First-principles data

When KNa2AsO4 in I-42m is calculated with MACE-MPA-0 (machine-learned potential), the E<sub>form</sub> is -1.85 eV/atom.
We ran DFT-HSE06 on CaFeC in P4/nmm and found that its DOS near E<sub>F</sub> (about ±0.2 eV) is 0.235 states/eV per atom.
When Mg<sub>2</sub>Hg<sub>2</sub>ZnTe<sub>5</sub> in R3m (R3m ordering, 0% unlike pairs) is calculated with PET-OMAD-S (machine-learned potential), the V/N is 32.8 Å^3/atom.
We ran DFT-PBEsol on Pb<sub>2</sub>Hg<sub>3</sub>SnS<sub>6</sub> in P3m1 and found that its volumetric mass density is 8.153 g/cm3, its mean nearest-neighbor separation is 2.795 Å, its a is 4.013 Å, its lattice constant c is 19.38 Å and its ⟨d⟩ from the Hg site to its 6 NNs is 2.773 Å.
When Cd<sub>5</sub>Hg<sub>2</sub>S<sub>7</sub> in R3m is calculated with DFT-HSE06, the calculated bandgap energy is 1.37 eV.
We ran DFT-r2SCAN on Cs4Pd2Te3Se in Pm and found that its V/N is 37.1 Å^3/atom.
When As<sub>4</sub>Se<sub>5</sub> in P2<sub>1</sub>/m (constrained to the As<sub>4</sub>S<sub>5</sub> lattice) is calculated with r2SCAN+D3(BJ), the calculated minimum direct energy gap is 1.421 eV.
We ran TPSSh on BeZn<sub>2</sub>SeTe<sub>2</sub> in P3m1 and found that its calculated minimum direct energy gap is 1.691 eV.
We ran DFT-PBEsol on BaMgCu<sub>2</sub>P<sub>2</sub> in P-3m1 (under biaxial strain of +1.5% in the (10-10) plane) and found that its calculated bandgap energy is 0.00 eV.
We ran AM05 on Mg<sub>4</sub>Pt<sub>3</sub>Zn in P4/mmm and found that its DOS near E<sub>F</sub> (about ±0.2 eV) is 0.281 states/eV per atom.
We ran DFT-r2SCAN on CoRuAs in F-43m and found that its E<sub>form</sub> is 0.03 eV/atom.
We ran HSE06+D3 on C<sub>10</sub>H<sub>6</sub>Se<sub>2</sub> in P-1 (under 1 GPa pressure) and found that its calculated bandgap energy is 2.92 eV.
When RuCuCo in Pmm2 is calculated with DFT-PBEsol, the E<sub>form</sub> is 0.22 eV/atom.
When ilmenite-type MgGeO<sub>3</sub> (uniaxial [1-100] strain of -1.5%) is calculated with AM05 (remark: doubtful), the harmonic average of the effective mass of holes over crystal directions is 1.621 m_0.
When Cd<sub>4</sub>Be<sub>3</sub>S<sub>6</sub>Se in R3m is calculated with DFT-PBEsol, the E<sub>form</sub> is -0.66 eV/atom.
When AgCuCdSiS<sub>4</sub> in I-4 is calculated with BLYP, the V/N is 22.8 Å^3/atom.
We ran r2SCANh on BaTi<sub>2</sub>O<sub>5</sub> in C2/m (remark: doubtful: the cells may differ in a second way, such as a distortion that only some of them made, so their differences needn't come from the stated change) and found that its calculated bandgap energy is 3.09 eV. When BaTi2O5 (C2) is measured, the optical gap is 3.4 eV (roughly, at an unstated temperature, from the optical absorption edge, on a single crystal).
We ran TPSS on Ni<sub>3</sub>In<sub>2</sub> in P-3m1 and found that its DOS near E<sub>F</sub> (about ±0.2 eV) is 0.796 states/eV per atom.
We ran DFT (LDA) on AlAsSe in P21/m and found that its V/N is 24.9 Å^3/atom.
We ran DFT-PBEsol on VWB4 in Pmmm (+1% uniaxial strain along [100]) and found that its DOS near E<sub>F</sub> (about ±0.2 eV) is 0.443 states/eV per atom, its energy relative to the unstrained structure is 1.357 meV/atom and its uniaxial stress (tension positive) is 5.435 GPa.
We ran G0W0+BSE on Al<sub>2</sub>PAs in R3m (under biaxial strain of -2.4% in the (10-10) plane) and found that its index of refraction n at a wavelength of 589 nm accounting for electron-hole attraction is 3.158.
When YGaSe<sub>3</sub> in Pnma is calculated with DFT-PBEsol, the E<sub>form</sub> is -1.13 eV/atom.
We ran DFT-r2SCAN on Au<sub>4</sub>Ge in I4/m and found that its E<sub>form</sub> is 0.11 eV/atom.
We ran MACE-MPA-0 (machine-learned potential) on HgMg3STe3 in R3m and found that its Voigt–Reuss–Hill shear modulus is 13.96 GPa, its E<sub>Hill</sub> is 37.24 GPa, its stiffness matrix element C11 is 60.38 GPa, its stiffness matrix element C12 is 29.77 GPa, its stiffness matrix element C13 is 22.89 GPa and its stiffness matrix element C33 is 64.32 GPa.
When Zn4S3Se in P-4m2 is calculated with MACE-MPA-0 (machine-learned potential), the E<sub>form</sub> is -0.78 eV/atom.
When CsRb<sub>2</sub>I<sub>3</sub>Br<sub>6</sub> in C2/m is calculated with DFT (LDA) (remark: doubtful: it includes the strain energy of another functional's geometry), the E<sub>form</sub> is -1.27 eV/atom.
We ran PBEsol+SOC on ErMoN<sub>2</sub> in R-3m (remark: not the ground state) and found that its DOS near E<sub>F</sub> (about ±0.2 eV) is 1.362 states/eV per atom, its largest on-site spin moment is 2.379 μ_B and its maximum absolute local orbital moment is 2.928 μ_B.
When RhAl<sub>2</sub>Cu<sub>2</sub> in P4/m (under biaxial strain of -0.5% in the (001) plane) is calculated with mBEEF (remark: doubtful: it relaxed to a cell whose proportions differ from the given one's by over 8%), the DOS near E<sub>F</sub> (about ±0.2 eV) is 0.336 states/eV per atom, the energy relative to the unstrained structure is 4.892 meV/atom and the average in-plane stress (tensile positive) is -1.604 GPa.
We ran MACE-MPA-0 (machine-learned potential) on KLa<sub>2</sub>NbO<sub>6</sub> in R3 and found that its stiffness matrix element C44 is 29.05 GPa, its Poisson's ratio (Hill) is 0.303, its polycrystalline longitudinal sound velocity is 4.895 km s⁻¹, its aggregate shear-wave velocity V<sub>S</sub> is 2.602 km s⁻¹ and its elastic-constant Debye temperature T<sub>D</sub> is 337.8 K.
We ran PET-OMat-S (machine-learned potential) on Cs<sub>2</sub>ZrClBr<sub>5</sub> in I4mm and found that its V/N is 38.9 Å^3/atom.
We ran PBEsol+SOC on CuAl<sub>2</sub>GeO<sub>6</sub> in P-3m1 and found that its DOS near E<sub>F</sub> (about ±0.2 eV) is 0.318 states/eV per atom, its largest on-site spin moment is 0.686 μ_B and its maximum absolute local orbital moment is 0.079 μ_B.
When Nb<sub>3</sub>Si<sub>2</sub> in P4/mbm (under biaxial strain of +1.6% in the (100) plane) is calculated with MS1, the DOS near E<sub>F</sub> (about ±0.2 eV) is 0.627 states/eV per atom.